{"formula": "MgZnTe2", "sg": "#160", "xc": "DD-r²SCANH", "calculated direct gap E_g,dir [eV]": 2.626}
{"formula": "Zr2S2SeTe", "sg": "#156", "xc": "rVV10", "remark": "without LO-TO splitting", "highest phonon wavenumber at q = 0 (without LO–TO splitting) [cm⁻¹]": 304}
{"formula": "Sb4Se4BrCl3", "sg": "#156", "case": "under uniaxial strain of -3.6% in the [1-100] direction, other dimensions fixed", "xc": "HSE06+D3(BJ)", "calculated VBM–CBM gap [eV]": 1.4}
{"formula": "Ge3Si7", "sg": "#44", "xc": "DFT-PBEsol", "remark": "without LO-TO splitting", "highest phonon wavenumber at q = 0 (without LO–TO splitting) [cm⁻¹]": 492, "measured": "Ge3Si7 (alloy, Fd-3m): highest zone-centre phonon 499 cm⁻¹ (film, Raman)"}
{"formula": "YSc2AlN4", "sg": "#166", "case": "at a pressure of 6 GPa", "xc": "DFT-PBEsol", "atomic volume [A^3/atom]": 11}
{"formula": "FrCsTiCl6", "sg": "#216", "xc": "DFT (r2SCAN)", "mass density [g/cm³]": 3.606, "average distance from each atom to its closest neighbor [Å]": 2.654, "lattice parameter a [Å]": 10.43, "average distance from Fr to its 12 nearest neighbors [Å]": 3.697, "average distance from Cs to its 12 nearest neighbors [Å]": 3.697}
{"formula": "Co4Ni", "sg": "#71", "case": "biaxially strained by +1.2% in the (100) plane", "xc": "DFT (r2SCAN)", "magnetization M [Bohr magnetons per atom]": 1.6}
{"formula": "MoAlB4", "sg": "#191", "xc": "DFT-PBEsol", "E_form [eV atom⁻¹]": -0.2}
{"formula": "YScIn2N4", "sg": "#25", "case": "under uniaxial strain of -3% in the [001] direction, other dimensions fixed", "xc": "DFT (r2SCAN)", "ΔE vs. the undeformed cell [meV atom⁻¹]": 13.74, "σ (uniaxial, tension positive) [GPa]": -11.36}
{"formula": "Ca2ThTe4", "sg": "Cmmm", "xc": "r²SCAN+D3(BJ)-ATM", "E_form [eV atom⁻¹]": -1.7}
{"formula": "Cd2Zn2Se3Te", "sg": "#8", "xc": "optPBE-vdW", "electron band mass [mₑ]": 0.07}
{"formula": "K2CaH3F", "sg": "#71", "xc": "DFT-PBEsol", "E_form [eV atom⁻¹]": -1.1}
{"formula": "211 MAX phase Nb2AlC", "xc": "AM05", "density of states within about 0.2 eV of the Fermi energy [states/eV per atom]": 0.394}
{"formula": "CaHfCu4Al2", "sg": "P-6m2", "xc": "r²SCAN+SOC", "atomic volume [A^3/atom]": 16}
{"formula": "In3PAs2", "sg": "I4/mmm", "xc": "MACE-MPA-0 (machine-learned potential)", "C44 [GPa]": 20.74, "Poisson's ratio (Voigt–Reuss–Hill average)": 0.314, "longitudinal sound velocity v_l (polycrystalline) [km/s]": 4.066, "isotropic aggregate V_S [km/s]": 2.119, "θ_D^el [K]": 249.7}
{"formula": "ZrWGe", "sg": "#189", "xc": "hybrid DFT (HSE06)", "remark": "doubtful: it includes the strain energy of another functional's geometry", "E_form [eV atom⁻¹]": -0.4}
{"formula": "TaNbBi2O10", "sg": "#38", "xc": "DFT-PBEsol", "remark": "without LO-TO splitting", "highest phonon wavenumber at q = 0 (without LO–TO splitting) [cm⁻¹]": 885}
{"formula": "CsMgAs", "sg": "P4/nmm", "xc": "optB88-vdW", "atomic volume [A^3/atom]": 31}
{"formula": "Ga3InNAs3", "sg": "#38", "xc": "DFT-PBEsol", "lowest zone-center optical phonon frequency (negative if imaginary) [cm⁻¹]": 34.84}
{"formula": "MgCdZnO3", "sg": "#164", "case": "-2% uniaxial deformation along [0001]", "xc": "DFT (r2SCAN)", "lowest zone-center optical phonon frequency (negative if imaginary) [cm⁻¹]": 63.57, "ε_∞ (isotropic average)": 4.411, "n_avg (long-wavelength limit, mean over directions)": 2.100}
{"formula": "Au2HgGeTe4", "sg": "#121", "xc": "MACE-MPA-0 (machine-learned potential)", "lowest zone-center optical phonon frequency (negative if imaginary) [cm⁻¹]": 18.89}
{"formula": "Cd5HgSe4Te2", "sg": "#156", "xc": "r²SCAN-L", "atomic volume [A^3/atom]": 31}
{"formula": "MoP2", "sg": "#36", "case": "biaxially strained by -1% in the (100) plane", "xc": "r²SCAN+rVV10", "atomic volume [A^3/atom]": 14}
{"formula": "MgZnSe2", "sg": "#156", "case": "at a pressure of 1.5 GPa", "xc": "hybrid DFT (HSE06)", "calculated VBM–CBM gap [eV]": 2.9}
{"formula": "LaFe2Si2", "sg": "I4/mmm", "xc": "PBEsol+DMFT", "max. long-lived d moment (PM state) [Bohr magnetons]": 0.286, "largest unscreened (instantaneous) d-shell local moment [Bohr magnetons]": 1.716, "effective mass enhancement": 1.348}
{"formula": "Co2Ga3", "sg": "P-3m1", "xc": "HISS", "density of states within about 0.2 eV of the Fermi energy [states/eV per atom]": 0.551, "arithmetic mean of the Voigt and Reuss shear moduli [GPa]": 73.13, "Young's modulus E in the Hill approximation [GPa]": 192.3, "C11 [GPa]": 282.2, "C12 [GPa]": 130.5, "C13 [GPa]": 92.45}
{"formula": "TiIrPt", "sg": "#194", "xc": "r²SCAN+rVV10", "remark": "doubtful: it includes the strain energy of another functional's geometry", "E_form [eV atom⁻¹]": -0.8}
{"formula": "HgZnTe2", "sg": "#160", "xc": "DFT (r2SCAN)", "remark": "without LO-TO splitting", "highest phonon wavenumber at q = 0 (without LO–TO splitting) [cm⁻¹]": 182}
{"formula": "Ti2Cu3", "sg": "#12", "case": "with the lattice vectors of Ti2Pd3", "xc": "DFT (r2SCAN)", "density of states within about 0.2 eV of the Fermi energy [states/eV per atom]": 1.099, "direction-averaged Drude plasma frequency [eV]": 2.954, "product of resistivity and electron mean free path, averaged over directions [10⁻¹⁶ Ω m²]": 14.67}
{"formula": "TiGeSi2O8", "sg": "#71", "case": "biaxially strained by +0.8% in the (001) plane", "xc": "HSE06+BSE", "ground-state direct-exciton binding energy [eV]": 0.622, "n(589 nm) with excitonic effects": 2.100}
{"formula": "Ti3MnFe2", "sg": "#123", "case": "at a pressure of 2 GPa", "xc": "MGGAC", "magnetization M [Bohr magnetons per atom]": 0.1}
{"formula": "RaPdI6", "sg": "R-3m", "xc": "optB86b-vdW", "atomic volume [A^3/atom]": 38}